HSE06 predicts that Gd7ScW12O48 in R3 (remark: the magnetic order is undecided) has a largest atomic moment of 6.87 μB, a magnetisation of 0.05 T and a lead of parallel spins over the best other order of 0.0 meV per magnetic atom.
r²SCAN gives MnRuAl3 in I4mm a largest atomic moment of 3.07 μB, a magnetisation of 0.00 T, a size of the spin polarisation at Fermi level of 0.00 % and a lead of parallel spins over the best other order of -13.4 meV per magnetic atom.
r²SCAN+U predicts that orthorhombic calcium vanadium oxide (Ca2VO4) in Pbam (remark: the magnetic order is undecided) has a largest atomic moment of 0.80 μB, a magnetisation of 0.14 T and a lead of parallel spins over the best other order of 0.0 meV per magnetic atom.
r²SCAN predicts that hexagonal holmium cobalt boride (HoCo3B2) in P6/mmm (remark: 4f moments left out) has a largest atomic moment of 0.60 μB, a magnetisation of 0.00 T, a size of the spin polarisation at Fermi level of 0.00 % and a lead of parallel spins over the best other order of -15 meV per magnetic atom. When it is measured, the saturation moment per atom is 1.627 μB (magnetization at 4.2 K up to 7 T). When HoCo3B2 (phase not stated) is measured, the ordered moment is 5.08 μB (for Ho, 4.5 K, neutron diffraction).
r²SCAN+U predicts that LaTi(BO3)2 in P-1 (remark: the magnetic order is undecided) has a largest atomic moment of 0.72 μB, a magnetisation of 0.10 T and a lead of parallel spins over the best other order of 0.0 meV per magnetic atom.
r²SCAN predicts that Ta6CoSb in Pm-3 has a largest atomic moment of 1.73 μB, a magnetisation of 0.00 T, a size of the spin polarisation at Fermi level of 0.00 % and a lead of parallel spins over the best other order of -13 meV per magnetic atom.
r²SCAN+U gives GdTiO3 in Pnma a largest atomic moment of 6.83 μB, a magnetisation of 1.18 T and a lead of parallel spins over the best other order of -25 meV per magnetic atom. Measurements on it find a saturation moment per atom of 1.216 μB (single crystal, 5 K, vibrating-sample magnetometry at 9 T).
r²SCAN+rVV10 predicts that wilkmanite (Ni3Se4) in C2/m has a largest atomic moment of 0.83 μB, a magnetisation of 0.04 T and a size of the spin polarisation at Fermi level of 33 %.
r²SCAN gives tetragonal Gd2Ta2O5N2 in I4_122 a largest atomic moment of 6.84 μB, a magnetisation of 0.00 T and a lead of parallel spins over the best other order of -3 meV per magnetic atom.
r²SCAN+rVV10 gives Cu2ZnNiTe4 in I-42m a largest atomic moment of 0.79 μB, a magnetisation of 0.00 T, a size of the spin polarisation at Fermi level of 0.00 % and a lead of parallel spins over the best other order of -22 meV per magnetic atom.
r²SCAN+U+rVV10 gives α-BiFeO3 a largest atomic moment of 3.89 μB, a magnetisation of 0.00 T and a lead of parallel spins over the best other order of -218 meV per magnetic atom. Measurements on BiFeO3 (R3c) find an ordered moment of 3.8 μB (for Fe, approximate). Measurements on BiFeO3 (R3c) find a saturation magnetisation of 0.0013 T (298 K, approximate, epitaxial film of an antiferromagnet).
r²SCAN predicts that tetragonal calcium rhodium antimonide (CaRh2Sb2) in P4/nmm (remark: the magnetic order is undecided) has a largest atomic moment of 0.26 μB, a magnetisation of 0.00 T, a size of the spin polarisation at Fermi level of 0.00 % and a lead of parallel spins over the best other order of -0.7 meV per magnetic atom.